{"formula": "α-Al2O3", "sg": "R-3c", "xc": "r2SCAN+rVV10", "volume [Å³/atom]": 8.5, "lab value": "volume = 8.48 Å³/atom (diffraction)"}